First-principles data

| crystal | space group | system | method | remark | result | experiment |
|---|---|---|---|---|---|---|
| Ba2FeNbO6 | P4/mmm | spins alternating (110) planes | r2SCAN | - | calculated energy band gap 0.35 eV | - |
| zinc-blende GaN | F-43m, no. 216 | - | AM05 | - | polycrystalline P-wave velocity 7.342 km/s; v_t (polycrystal) 4.199 km/s; Debye temperature (elastic) 618.2 K | GaN (P63mc): transverse speed of sound 4.444 km/s (single crystal, average of measured single-crystal elastic constants), Debye temperature 600 K (298 K); GaN (wurtzite, P63mc): longitudinal speed of sound 8 km/s |
| ordered Sn0.2Si0.8C | R3m, no. 160 | - | PBE | - | cell volume per atom 11.6 Å3/atom | - |
| HfGe2Si3N8 | Cm, no. 8 | - | PBEsol | - | min. Hf–1NN distance 2.068 angstrom; maximum distance from Hf to its first-shell neighbors 2.129 angstrom | - |
| SrTiO3 | Imma | - | PBE | - | cell volume per atom 12.2 Å3/atom | SrTiO3 (Pm-3m): volume 11.91 Å³/atom (diffraction) |
| Al3Sb2As | P3m1, no. 156 | - | PET-MAD-S 1.6 (machine-learned potential) | without LO-TO splitting | highest Γ-point phonon frequency 355 cm-1 | - |
| TiSi2C3 | I-4m2 | -2% biaxial strain in the (001) plane | r2SCAN | - | cell volume per atom 11.0 Å3/atom | - |
| ordered KCl0.5Br0.5 | P4/mmm, no. 123 | - | RPBE | - | CBM effective mass 0.45 m₀ | - |
| Fe2CoNi | P-6m2, no. 187 | - | EAM (force field) | without LO-TO splitting | highest Γ-point phonon frequency 292 cm-1 | - |
| Ag5CuIn2 | Pmm2, no. 25 | - | PBE | - | N(E) within ~0.2 eV of E_F 0.334 states/eV per atom | - |
| hcp Ti | - | biaxial ε_∥ = +0.8%, (0001) plane | LDA (VWN) | - | calculated energy band gap 0.00 eV | unstrained Ti (P63/mmc): band gap 0 eV (a metal, no gap) |
| FeCoPdNi | Pmmm, no. 47 | - | PBE | - | total magnetic moment per atom 1.38 μB/atom | FeCoPdNi (alloy, Fm-3m): saturation moment per atom 1.453 μB (50 K, isothermal magnetization) |
| Pb3ZrSn2O9 | Cmmm, no. 65 | - | HSE06@PBE | - | calculated smallest direct gap 3.805 eV | - |
| hexagonal CdTe | P63mc, no. 186 | uniaxial strain ε = +1.5% along [1-100] | r2SCAN0 | - | calculated energy band gap 2.57 eV | CdTe (P63mc): band gap 1.47 eV (film, UV-Vis absorption) |
| HfTaSSe3 | - | isolated sheet, biaxial in-plane strain ε = +1.6% | PBEsol | - | N(E) within ~0.2 eV of E_F 0.350 states/eV per atom; elastic strain energy 5.620 meV/atom; mean in-plane stress (σ_xx + σ_yy)/2 (negative in compression) 1.493 N/m | - |
| alpha-Hf | - | biaxial ε_∥ = -0.75%, (10-10) plane | r2SCAN | without LO-TO splitting | highest Γ-point phonon frequency 101 cm-1 | - |